Cr2Zr2Ge2C [C2/m] was studied in r²SCAN, where its Curie-Weiss temperature θ_CW equals -585 K.

FeYC [Imma] was studied in r²SCAN, where its Curie-Weiss temperature θ_CW equals -1420 K.

MnOF [Imma] was studied in r²SCAN, where its Curie-Weiss temperature θ_CW equals -429 K.

Ga2AuNiTe4 [I-4] was studied in r²SCAN, where its Curie-Weiss temperature θ_CW equals 0.49 K.

Within r²SCAN, GaNiFeNb [I-4m2] (remark: With all its spins parallel, the crystal lies 26 meV per spin above this order in r2SCAN, which is far more than in the model. So its spins don't follow the model, and none of these values can be relied on) is found to have a Curie-Weiss temperature θ_CW of 436 K.

Within r²SCAN+U, Al2EuGe2 [P-3m1] is found to have a Curie-Weiss temperature θ_CW of 11 K. In the lab, Al2EuGe2 (P-3m1) shows a Curie-Weiss temperature of 21.9 K (along c, from the magnetic susceptibility, on a single crystal).

FeSc3 [Cmcm] was studied in r²SCAN, where its Curie-Weiss temperature θ_CW equals 116 K, its width of the magnon spectrum equals 309 meV and its maximum magnon velocity equals 80 km/s.

Co3Ga2Al2 [R-3m] was studied in r²SCAN (remark: With all its spins parallel, the crystal lies 7.9 meV per spin above this order in r2SCAN, which is far more than in the model. So its spins don't follow the model, and none of these values can be relied on), where its Curie-Weiss temperature θ_CW equals 319 K.

RbMnC3N3 [P2_1/c] was studied in r²SCAN, where its Curie-Weiss temperature θ_CW equals -26 K.

Within r²SCAN, V5LiCl12 [C2/m] is found to have a Curie-Weiss temperature θ_CW of -147 K.

VCaK2Cl6 [Fm-3m] was studied in r²SCAN+U+rVV10, where its Curie-Weiss temperature θ_CW equals -14 K.

Within r²SCAN, ZnFeY2C [P4/mmm] (remark: The state that began with all its spins parallel has moments of quite other sizes, and lies 180 meV per spin above this order in r2SCAN, which is far more than in the model. So its spins don't follow the model, and none of these values can be relied on) is found to have a Curie-Weiss temperature θ_CW of 166 K.

Within r²SCAN, IrMnO4 [I4_1md] is found to have a Curie-Weiss temperature θ_CW of 56 K.

Within r²SCAN, Ru2Br3Cl3 [Pm] is found to have a Curie-Weiss temperature θ_CW of 26 K.

IrCu5Cl12 [C2/m] was studied in r²SCAN, where its Curie-Weiss temperature θ_CW equals 37 K.

CuIrCo2Zr8 [C222] was studied in r²SCAN, where its Curie-Weiss temperature θ_CW equals 109 K, its spin stiffness D equals 2410 meV Å² and its exchange stiffness coefficient equals 1.5 pJ/m.